First-principles data

At the r²SCAN+rVV10 level, Se2 Ta1(100) [Ama2, no. 40] shows a work function of 5.51 eV. In experiments on Se2 Ta1 (P63/mmc), the work function is 5.5 eV (film, 4 layers, in-situ ultraviolet photoemission).
According to DFT-r2SCAN, alpha-Ta3Ge(110) has a work function of 3.88 eV.